Simulation summary

crystal	space group	system	experiment	method	remark	result
Sc$_5$CCl$_8$(100)	C2/m	-	-	r²SCAN	-	workfunction 3.43 eV
scandium indium sulfide Sc$_2$InS	R$\bar{3}$m	-	-	r²SCAN	-	E$_{form}$ -1.32 eV per atom
HfCrB4	Cmmm	(131) surface	-	r²SCAN	-	surface energy 2.51 J m-2
Ga5Ge	Cmmm	-	-	r2SCAN, for the best-conducting or the mean polarisation	-	energy of the first plasmon for the polarisation of highest conductivity or averaged over polarisations 14.55 eV
intermetallic Sc$_3$NbPd$_{12}$	Im$\bar{3}$m	-	-	r²SCAN	-	E$_{form}$ -0.79 eV per atom
intermetallic BaIn$_3$Sn$_2$	C2/m	-	-	r2SCAN+rVV10	-	compression modulus 39 GPa
Th3N4	R-3m	-	-	r2SCAN+rVV10	-	shear modulus G 55 GPa; Young's modulus E 147 GPa
stannite AZTS(001)	-	-	-	r²SCAN	-	surface energy 0.38 J m-2
yttrium indium selenide YInSe$_3$	Cmc2$_1$	-	-	HSE06+D3	-	magnetic moment 0.00 Bohr magnetons per atom
lanthanum gadolinium oxide La$_3$GdO	Pm$\bar{3}$m	-	-	r²SCAN	-	E$_{form}$ -1.23 eV per atom
plumbous oxide (PbO)	Cmcm	-	PbO (litharge, P4/nmm): formation enthalpy = -219 kJ/mol (298 K)	r2SCAN+rVV10	-	E$_{form}$ -1.22 eV per atom
intermetallic Sc$_3$TaCo$_4$	P4/mmm	-	-	r²SCAN	-	volume 15.3 Å^3/atom
intermetallic SrMg$_2$Zn$_3$	P6/mmm	-	-	r²SCAN	-	theoretical density 4.33 g/cm3; ΔE vs. competing phases 40 meV atom⁻¹; crystal binding energy relative to isolated atoms 1.76 eV per atom; density of states at the Fermi energy 0.41 per eV per atom
silver zinc aluminum oxide AgZn$_2$AlO$_4$	I$\bar{4}$2m	-	-	HSE06	-	E$_{form}$ -1.71 eV per atom
chalcopyrite lithium aluminum ditelluride	-	-	-	r²SCAN	-	magnetic moment 0.00 Bohr magnetons per atom
Sr$_2$CuGaO$_3$S	P4/nmm	-	band gap = 2.43 eV (powder, diffuse reflectance)	HSE06	-	computed band gap E$_g$ 2.06 eV
Mg(BrO$_3$)$_2$·H$_2$O(10$\bar{2}$)	P2$_1$/c	-	-	r²SCAN	perhaps lowered by a distortion	surface energy 0.24 J m-2
A15 Nb3Al	Pm-3n	(110) surface	-	r²SCAN	-	workfunction 3.99 eV
magnesium zirconium nitride MgZrN$_2$	I4$_1$/amd	-	-	r²SCAN	-	average electron effective mass 0.29 m₀
hafnium zirconium sulfide HfZr$_3$S$_6$	C2/m	-	-	r²SCAN	-	E$_{form}$ -1.85 eV per atom
Bi$_2$ScSe$_4$Cl	C2/m	-	-	Boltzmann equation in r2SCAN+rVV10	-	off-diagonal fraction κ$_{OD}$/κ$_L$ at 300 K (BTE, r2SCAN) 13.67 %; κ$_L$ anisotropy (max/min) at 300 K from the r²SCAN phonon BTE 2.96; minimum over directions of the lattice thermal conductivity κ$_l$ at 300 K from r2SCAN Boltzmann transport 0.55 W/mK; mean relative phonon linewidth at 300 K (BTE, r2SCAN) 3.83 %; directionally averaged lattice thermal conductivity κ$_L$ at 300 K from the r2SCAN phonon BTE 1.02 W/mK
HfTiSb	I4/mmm	-	-	r²SCAN	-	theoretical density 9.57 g/cm3; ΔE vs. competing phases 7 meV atom⁻¹; crystal binding energy relative to isolated atoms 5.11 eV per atom; density of states at the Fermi energy 0.55 per eV per atom
cadmium thioindate (CdIn$_2$S$_4$)	Fd$\bar{3}$m	-	-	Boltzmann equation in r2SCAN	-	off-diagonal fraction κ$_{OD}$/κ$_L$ at 300 K (BTE, r2SCAN) 6.41 %; κ$_L$ anisotropy (max/min) at 300 K from the r²SCAN phonon BTE 1.00; minimum over directions of the lattice thermal conductivity κ$_l$ at 300 K from r2SCAN Boltzmann transport 5.84 W/mK; mean relative phonon linewidth at 300 K (BTE, r2SCAN) 2.40 %; average lattice thermal conductivity at 300 K (r2SCAN) 5.8 W/mK
calcium bismuth scandium oxide Ca$_2$BiScO$_6$	P2$_1$/c	-	-	r2SCAN+rVV10	-	magnetic moment 0.00 Bohr magnetons per atom